Calculated properties

We ran SCAN on WMoSe3Te (space group P3m1) and found that its calculated largest eigenvalue gap in the neighborhood of the Fermi level is 0.887 eV and its calculated gap between the highest occupied and lowest unoccupied levels is 0.887 eV.
When a neutral Mo vacancy defect (site 1 of 2) in TaMoN2 (space group P3m1) (32-atom cell) is calculated with DFT (PBEsol), the N(E) within ~0.4 eV of EF is 0.334 states/eV per atom.
We ran DFT (PBEsol) on the Cu2InAlO4 (0 1 0) surface (space group C2/m) (4.6 Å film) and found that its electron affinity (EA) is 4.3 eV.
When the PdPtSi2 (1 0 0) surface (space group Pmn2_1) (7.2 Å film) is calculated with r2SCAN meta-GGA, the N(E) within ~0.2 eV of EF is 0.380 states/eV per atom.
As measured, ZrC (Fm-3m) has a volume of 12.98 Å³/atom (298 K, diffraction). We ran PET-OMat-S (machine-learned potential) on ZrC (space group I4/mmm) and found that its cell volume per atom is 13 Å³/atom.
When Ba2SrTi3O9 (space group P-3m1) is calculated with DFT (PBEsol) (remark: doubtful: it includes the strain energy of another functional's geometry), the formation energy is -3.2 eV atom⁻¹.
When a sheet of HfSn3S4Se4 (space group Pm) (1 layer) is calculated with PBE+D3(BJ), the cleavage energy Ecl is 0.3 J/m².
Experimentally, bulk PbS (Fm-3m) has a band gap of 0.4 eV (bulk). We ran HSE06@PBE on the (001) surface of galena (PbS) (space group Fm-3m) (15.1 Å film) and found that its calculated band gap is 1.3 eV.
When Ta substituting for W in WGeSi (space group I4mm) (11.1% Ta) is calculated with DFT (PBEsol), the unit-cell parameter a is 3.259 Å, the lattice parameter c is 8.029 Å, the avg. dopant–NN distance (10 neighbors) is 2.673 Å and the volume change per atom is 0.743 %.
When GeSiO4 (space group C222_1) is calculated with DFT (PBEsol), the calculated band gap is 4.3 eV.
When the InAlSbAs (11-20) surface (space group P3m1) (15.3 Å film) is calculated with DFT (PBE), the calculated band gap is 0.6 eV.
When Si substituting for Sb in a sheet of BiSbSeTe2 (1 in 4) is calculated with BLYP+D3 (remark: doubtful: the moment doesn't fit the electron count, so bands are partly filled on this k-mesh), the total magnetization of the cell is 0.782 μB and the highest spin moment of any atom is 0.147 μB.
When BaSrHf2O6 (space group Cmmm) is calculated with MACE-MPA-0 (machine-learned potential), the bulk modulus B is 154 GPa.
We ran PBE0@PBE on a sheet of B6C3Se2S and found that its calculated band gap is 2.4 eV.
When the (11-20) surface of CoCuSi4 (space group R-3m) (7.7 Å film) is calculated with DFT (PBEsol), the average nearest-neighbour interatomic distance is 2.308 Å, the separation of the film's two opposite outermost atomic planes is 6.072 Å and the shortest interatomic distance d_min is 2.249 Å.
When the (110) surface of ZrCoBi (space group F-43m) (8.7 Å film) is calculated with DFT (PBEsol), the electron affinity (EA) is 3.9 eV.
We ran PET-OMat-S (machine-learned potential) on InGaAs2 (space group P3m1) and found that its cell volume per atom is 27 Å³/atom.
We ran r2SCAN meta-GGA on Pd3PtS4 (space group Fmmm) and found that its arithmetic mean of the Voigt and Reuss shear moduli is 24.60 GPa, its VRH-averaged elastic modulus E is 69.02 GPa, its ΔE_mix vs. P42/mmc PtS and P42/mmc PdS is -1.177 meV per atom, its Poisson's ratio from the Hill-averaged bulk and shear moduli is 0.403, its polycrystalline longitudinal elastic wave velocity vl is 4.614 km s⁻¹ and its S-wave velocity of the polycrystalline material is 1.862 km s⁻¹.
We ran RPBE on the AuAgAl (11-20) surface (space group R3m) (5.9 Å film) (remark: doubtful: it includes the strain energy of another functional's geometry) and found that its surface energy per unit area is 0.7 J/m².
When CdMgHg2STe3 (space group Pm) is calculated with DFT (PBE), the S-wave velocity of the polycrystalline material is 1.486 km s⁻¹ and the Debye temperature ΘD from the average sound velocity is 154.4 K.
When a Mo substitutional on Ti in rock salt TiC (1 in 16) is calculated with PET-OMat-S (machine-learned potential), the substitution energy is 1.0 eV.
When a (11-20) slab of ScInN2 (about 8 Å thick ({110} on the underlying cubic axes), with Sb for the outermost N) is calculated with rev-vdW-DF2, the N(E) within ~0.2 eV of EF is 0.331 states/eV per atom.
When the Co2NiSi6 (1 0 0) surface (space group I4/mmm) (3.8 Å film) is calculated with r2SCAN+rVV10 (remark: doubtful: it includes the strain energy of another functional's geometry), the surface energy per unit area is 1.9 J/m².
When the Ti4CN (1 0 0) surface (space group C2/m) (8.9 Å film) is calculated with DFT-LDA, the N(E) within ~0.2 eV of EF is 0.881 states/eV per atom.
We ran WC on CsKAgBiI2Br4 (space group I-4m2) (remark: doubtful: it includes the strain energy of another functional's geometry) and found that its ΔE_mix vs. F-43m CsKAgBiBr6 and F-43m CsKAgBiI6 is 4.566 meV per atom.
When a nanosheet of WMoS2Se2 (space group Cm) (2 layers) is calculated with PBE+D3(BJ) (remark: doubtful), the electron affinity (EA) is 4.1 eV.
We ran RPBE on a nanosheet of WTeS (space group C2/m) (2 layers) and found that its electron affinity (EA) is 3.4 eV.
We ran DFT (PBE) on B substituting for Al in Al2Cu (space group P-3m1) (1 in 18) and found that its unit-cell parameter a is 2.870 Å, its lattice parameter c is 6.146 Å, its avg. dopant–NN distance (12 neighbors) is 2.764 Å and its volume change per atom is -1.854 %.
We ran DFT (PBE) on a nanosheet of In4AlGa3Se4Te4 (remark: doubtful) and found that its electron affinity (EA) is 4.5 eV.
We ran DFT (PBE) on CaInAl2As (space group P3m1) (remark: doubtful: the cell is unstable against strain in DFT) and found that its elastic tensor component C11 is 35.05 GPa, its elastic tensor component C12 is 71.76 GPa, its elastic tensor component C13 is 29.52 GPa, its elastic tensor component C33 is 65.71 GPa and its elastic tensor component C44 is 5.17 GPa.
We ran SevenNet-0+D3(BJ) (machine-learned potential) on a neutral Al vacancy (next to 2 As and 2 Sb) in Al5PSbAs3 (space group P1) (30-atom cell, from the pure elements) and found that its defect formation energy is 1.5 eV.
Experiment gives SiO2 (P42/mnm) an optical gap of 8.75 eV (single crystal, 290 K, optical absorption threshold). When stishovite (SiO2) (space group P4_2/mnm) is calculated with PBE+D3, the calculated lowest direct bandgap is 4.912 eV.